Computed values

## TaPt₂Ni (I4̄m2)
HSE06 results
formation enthalpy: -0.7 eV atom⁻¹

## tellurium (P3₁21), -0.5% uniaxial strain along [0001]
r²SCAN results
V/N: 37 Å³ per atom
experiment: unstrained Te (P3121): volume = 33.99 Å³/atom (diffraction)

## magnetite (ferroferric oxide), at 10 GPa
CHGNet 0.3.0 (machine-learned potential) results
lowest Γ-point phonon frequency excluding acoustic modes (imaginary reported as negative): -828.6 cm⁻¹

## K₅Li₃O₄ (P4̄3m)
HSE06 results
formation enthalpy: -1.0 eV atom⁻¹

## Li₃Tl (Fm3̄m), +1% biaxial strain in the (111) plane
r²SCAN results
electronic density of states near the Fermi level (within about 0.2 eV): 0.368 states/eV per atom
average electron speed at the Fermi level: 9.009 10⁵ m/s
energy relative to the unstrained structure: 0.695 meV/atom
avg. in-plane stress (+ = tension): 0.603 GPa

## WTiMo₂Te₈ (Pmm2), at 1 GPa
mBEEF results
calculated E_gap: 0.0 eV

## BaMgPd2Zn2 (P-3m1)
WC results
V/N: 21 Å³ per atom

## gamma-tellurium dioxide, +4.5% shear strain between [010] and [001]
PBEsol results
energy relative to the unstrained structure: 4.584 meV/atom
shear component of the stress tensor: 2.147 GPa

## ZrCuAl2 (Cmcm)
PBEsol results
bulk modulus: 124 GPa

## Zr₂Hf₂CoIrSi₄ (C222), on the lattice of Zr2Ta2CoIrSi4
BEEF-vdW results
electronic density of states near the Fermi level (within about 0.2 eV): 0.618 states/eV per atom
spin polarization around the Fermi energy: -7.09 %
largest atomic spin magnetic moment: 0.877 Bohr magnetons

## AlGa₄PAs₄ (R3m), at 2 GPa
r²SCAN results
calculated E_gap: 1.5 eV

## ScAlN₂ (C2/m)
PET-OMat-S (machine-learned potential) results
V/N: 10 Å³ per atom

## BePb₂SnTe₄ (P2/m)
PET-MAD-S 1.6 (machine-learned potential) results
bulk modulus: 42 GPa

## Sr2Si3Al5 (P-4m2), on the lattice of Sr2Ga3Al5
optB88-vdW results
remark: doubtful
electronic density of states near the Fermi level (within about 0.2 eV): 0.385 states/eV per atom

## cadmium cyanamide (R3̄m), +1% biaxial strain in the (0001) plane, other dimensions held
r²SCAN results
energy relative to the unstrained structure: 1.483 meV/atom
avg. in-plane stress (+ = tension): 1.752 GPa

## Mg3STe2 (P-3m1)
PBEsol results
c13: 33.28 GPa
c33: 102.9 GPa
c44: 38.14 GPa
Poisson's ratio (Voigt–Reuss–Hill average): 0.239
polycrystalline longitudinal sound velocity: 4.894 km s⁻¹
shear sound speed (polycrystalline): 2.865 km s⁻¹

## SnTeHBr (R3m)
rVV10 results
remark: without LO-TO splitting
ω_max(Γ): 722 cm⁻¹

## CdSn₃Se₄ (P4/mmm)
r²SCAN+SOC results
formation enthalpy: -0.4 eV atom⁻¹

## B₄NAs₃ (Pmm2)
HSE06 results
calculated Eg (direct): 0.817 eV

## C2GeSi9 (P3m1)
PBEsol results
formation enthalpy: 0.3 eV atom⁻¹

## A15 V₃Pt (Pm3̄n)
CHGNet 0.3.0 (machine-learned potential) results
remark: without LO-TO splitting
ω_max(Γ): 143 cm⁻¹

## Br₄I₃Cl (Imm2)
HSE06+D3(BJ) results
remark: doubtful: it relaxed to a cell whose proportions differ from the given one's by over 8%
V/N: 34 Å³ per atom

## AuCu4 (I4/m)
AM05 results
electronic density of states near the Fermi level (within about 0.2 eV): 0.296 states/eV per atom

## Rb₂ZrClI₃Br₂ (Cm), +2% uniaxial strain along [001]
PBEsol results
V/N: 38 Å³ per atom